* fcc gold, +1.5% uniaxial strain along [111]: PET-OMat-S (machine-learned potential) atomic volume 18.0 Å³/atom [measured: unstrained Au (Fm-3m): volume 16.88 Å³/atom (293 K, diffraction)]